Task: estimate the r2SCAN+rVV10 result for hexagonal RaCuP (No. 194).
Answer: formation energy from the elements -0.8 eV/atom

Task: estimate the r2SCAN+D4 result for ZrBrCl (P-3m1).
Answer: formation energy from the elements -1.8 eV/atom

Q: What does HSE06 multiphonon capture (equal parabolas, linear coupling) plus radiative capture give for Ba–O in Al9Ga27N36?
A: The log10(cp) is -8.93 cm³/s.

Task: estimate the r2SCAN+rVV10 result for the (001) orthorhombic Ca3OsC surface (No. 47) (another cut of the same face) (remark: perhaps lowered by a distortion).
Answer: surface energy 0.7 J m-2

In experiments on MgSb2O6 (P42/mnm), the optical gap is 4.3 eV (powder, optical).
Task: estimate the DFT (r2SCAN) result for tetragonal MgSb2O6 (magnesium antimonate) (No. 136).
Answer: calculated minimum direct energy gap 2.12 eV

Task: estimate the DFT (r2SCAN) result for BaIr2Ga2 (I4/mmm).
Answer: volume per atom 21 Å³/atom

Q: What does PBE-D3 give for Be-ZIF with Cl at the 2-position and N at the 4- and 5-positions of the linker?
A: The K (uniform strain) is 16.8 GPa, the relative static permittivity εr(0) is 2.08 and the maximum inscribed sphere diameter is 8.92 Å.

Q: What does r2SCAN+rVV10 give for cubic LiCe2Os (No. 225)?
A: The volume per atom is 21 Å³/atom.

Task: estimate the r2SCAN+D4 result for monoclinic HgCd2Cl6 (No. 12).
Answer: magnetic moment per atom 0.0 μB per atom

Task: estimate the DFT (r2SCAN) result for LiCuTiF6 (P312).
Answer: volumetric mass density 3.95 g/cm3, energy above the convex hull of competing phases 56 meV/atom and cohesive energy per atom 4.73 eV/atom

Task: estimate the PBE result for +0%-strained GaN heterostructure with four AlN and then three GaN monolayers, a top layer of NbN and indium in plane 2 of the channel (remark: planes in order from the GaN).
Answer: sheet carrier density 9.70 10¹²/cm², φb,mean 1.28 eV, minimum buckling height of the nitride planes 0.58 Å, depth of the two-dimensional electron gas 3.91 Å and subband spacing 0.785 eV

Task: estimate the DFT (r2SCAN) result for Ir5SiSb2 (I4/mcm).
Answer: magnetic moment per atom 0.0 μB per atom

Q: What does r2SCAN+rVV10 give for orthorhombic MgMo4B4 (No. 59)?
A: The volume per atom is 11 Å³/atom.

Task: estimate the r2SCAN+rVV10 result for monoclinic KIn3Cl4 (No. 11).
Answer: formation energy from the elements -1.3 eV/atom

Task: estimate the DFT (r2SCAN) result for SrPtP (I41md).
Answer: volumetric mass density 8.12 g/cm3, energy above the convex hull of competing phases 34 meV/atom, cohesive energy per atom 4.84 eV/atom and total DOS at the Fermi energy 0.37 per eV per atom

Task: estimate the r2SCAN+rVV10 result for orthorhombic BaAgScTe3 (No. 63).
Answer: formation energy from the elements -1.3 eV/atom